## La2CuAu3Sn4 (space group P-4m2)
r2SCAN results
near-Fermi-level density of states (DOS, window half-width ≈ 0.2 eV): 0.366 states/eV per atom

## URhSi5 (space group P4/mmm)
LDA results
near-Fermi-level density of states (DOS, window half-width ≈ 0.2 eV): 0.852 states/eV per atom

## tetragonal Sr₂HfNbO₆ (strontium hafnium niobium oxide) (space group No. 123)
optB88-vdW results
atomic volume: 13.8 Å³ per atom

## trigonal PdNi₃Au₃In₃ intermetallic (space group No. 156)
PBEsol results
atomic volume: 16.9 Å³ per atom

## triclinic C₁₄H₁₆Ag₂N₆O₈ (space group No. 2), at 4 GPa
PET-OMAD-S+D3(BJ) (machine-learned potential) results
atomic volume: 8.2 Å³ per atom
measured: C14H16Ag2N6O8 (P-1) at ambient pressure: volume = 9.93 Å³/atom (173 K, diffraction)

## orthorhombic Mg₃NiO₄ (magnesium nickel oxide) (space group No. 65)
LDA results
maximum atom-resolved spin moment: 1.498 μB

## monoclinic C₂₈H₁₈N₂O₂ (space group No. 14), at 3 GPa
optPBE-vdW results
atomic volume: 8.4 Å³ per atom
measured: C28H18N2O2 (P21/c) at ambient pressure: volume = 9.75 Å³/atom (296 K, diffraction)

## cubic hafnium orthosilicate (space group No. 216), -1.2% uniaxial strain along [110]
PBEsol results
static ε_r: 3.9
measured: unstrained HfSiO4 (I41/amd): static permittivity = 9.71 (powder, LCR meter at 1 MHz)

## tetragonal ZrRhAl₅ intermetallic (space group No. 123), -2.4% biaxial strain in the (100) plane
vdW-DF3-opt2 results
calculated bandgap: 0.00 eV

## SrNiPdGe (space group P-6m2), on the lattice of SrNiPdSi
r2SCAN results
average nearest-neighbor distance: 2.612 Å
average nearest-neighbor distance at the 6-coordinate Ge site: 2.450 Å

## orthorhombic Zr₃Ge₄ (zirconium germanide) (space group No. 63), +1% biaxial strain in the (100) plane
r2SCAN results
lattice parameter along the a axis: 3.743 Å
b: 10.16 Å
lattice constant c: 14.00 Å
density: 7.037 g/cm3
average nearest-neighbor distance: 2.724 Å
shortest Ge–X distance (X in the first shell): 2.662 Å

## cubic Ti₇Co intermetallic (space group No. 200)
mBEEF results
atomic volume: 15.8 Å³ per atom